First-principles data

Calculations on GeBi2Sb2S7 (P-3m1) with LDA yield an atomic volume of 23 A^3/atom. With Stillinger-Weber (force field), we obtain for CdTe₂Zn (P3m1) (remark: without LO-TO splitting) a maximum zone-center phonon frequency (no LO-TO splitting) of 265 cm-1. Calculations on Al₂Ru (P4/mmm) with GGA-PBEsol yield an average DOS within approximately ±0.2 eV of the Fermi level of 0.357 states/eV per atom and a ⟨vF⟩ of 8.398 10⁵ m/s. Calculations on AlGaN₂ (P3m1) ((0001) biaxial strain, ε = -2%) with GGA-PBEsol yield a harmonic mean of the directional hole effective masses of 0.664 mₑ, an E(ε) − E(0) of 12.84 meV/atom and a mean in-plane stress σ∥ (positive = tensile) of -9.572 GPa. Calculations on MgPbSe₂ (R3m) with LDA yield an atomic volume of 31 A^3/atom. With PBE0@PBE, we obtain for a sheet of W2MoS3Se3 (remark: doubtful) a conduction band minimum below the vacuum level of 3.0 eV. Calculations on hcp Ta (P63/mmc) with PET-OMat-S (machine-learned potential) (remark: without LO-TO splitting) yield a maximum zone-center phonon frequency (no LO-TO splitting) of 182 cm-1. Calculations on MoTe₄Ti (P-3m1) ((0001) biaxial strain, ε = -2%) with rev-vdW-DF2 yield a lattice strain Δd/d0 of the (0001) planes of 1.917 %. Calculations on Al₂CGeMg (P3m1) ([0001] axis strained uniaxially by -1.2%) with LDA yield an average DOS within approximately ±0.2 eV of the Fermi level of 0.173 states/eV per atom, an E(ε) − E(0) of 0.549 meV/atom and a stress along the uniaxial loading direction (positive for tension) of -1.212 GPa. With SevenNet-l3i5 (machine-learned potential), we obtain for ClFNa₆O₈Se₂ (Fm-3m) a compression modulus of 37 GPa. With r2SCAN+D3(BJ), we obtain for Br₃Ru (P6₃/mcm) an atomic volume of 26 A^3/atom. Experiment gives it a volume of 26.69 Å³/atom (293 K, diffraction). With GGA-PBE, we obtain for cubic CsSnI3 (Pm-3m) a compression modulus of 15 GPa.